Calculated properties

Within rev-vdW-DF2, NdIr2 (Fd-3m, cubic) is found to have a formation energy per atom of -0.72 eV per atom. In the lab, it shows a formation enthalpy of -202.8 kJ/mol (powder, direct synthesis calorimetry).
In2BP3O12 (P63/m) (on the r2SCAN structure) was studied in G₀W₀@r2SCAN, where its calculated electronic band gap equals 7.51 eV.